Computed values

Cu3Nb2O8 (P-1) by vdW-DF2 (remark: not the ground state) -> maximum local spin moment 0.596 μB [measured: ordered moment 0.69 μB (triclinic, polar helicoidal magnetic phase, powder, for Cu, 1.6 K)]
BaRhBiO6 (P312) by r2SCAN meta-GGA -> maximum local spin moment 0.981 μB
KMnCl3 (P21/m), (001) slab, 8.0 Å thick film by HSE06 hybrid DFT (remark: not the ground state) -> maximum local spin moment 4.497 μB
SrMnTeO6 (P312), (11-20) slab, 7.6 Å thick film by r2SCAN+rVV10 -> maximum local spin moment 2.601 μB